[r²SCAN] rhombohedral Cr1 H3 O6 W1 (R3): theoretical direct band gap = 2.39 eV
[HSE] alpha-copper(I) tetrachloroaluminate: theoretical direct band gap = 4.70 eV; vs measured: optical gap 4.3 eV (powder, diffuse reflectance edge)
[GGA-PBE] As5O6F3 (R3): theoretical direct band gap = 4.55 eV
[HSE] cubic copper tantalum telluride (Cu3TaTe4) (P-43m): theoretical direct band gap = 2.25 eV
[HSEsol] trigonal As2 Ca1 Cd2 (P-3m1): theoretical direct band gap = 0.97 eV, D_calc = 5.86 g/cm^3, ΔE vs. competing phases = -88 meV/atom; vs measured: density 5.74 g/cm³ (CaAl2Si2 type, X-ray density, X-ray diffraction)
[r²SCAN] Sr2OsO5 (C2/m): theoretical direct band gap = 0.20 eV
[r2SCAN+rVV10] monoclinic gadolinium bromotungstate (GdWO4Br) (C2/m): theoretical direct band gap = 2.88 eV
[r2SCAN+U+rVV10] monoclinic Cl6 K3 Ti1 (P21/c): theoretical direct band gap = 1.82 eV
[HSE] Rb2NbHO3 (I4mm): theoretical direct band gap = 3.13 eV, D_calc = 4.42 g/cm^3, ΔE vs. competing phases = 17 meV/atom
[r2SCANh] delafossite copper gallium oxide (R-3m): theoretical direct band gap = 3.35 eV, D_calc = 6.34 g/cm^3, ΔE vs. competing phases = -20 meV/atom; vs measured: density 6.034 g/cm³ (X-ray); CuGaO2 (Pna21): band gap 1.47 eV (powder, diffuse reflectance absorption edge)
[HSE] ZnGeN2 (P-42c): theoretical direct band gap = 2.66 eV; vs measured: ZnGeN2 (Pna21): band gap 3.2 eV (powder, diffuse reflectance at room temperature)
[HSE] trigonal Br1 F1 Pd1 (P3m1): theoretical direct band gap = 2.58 eV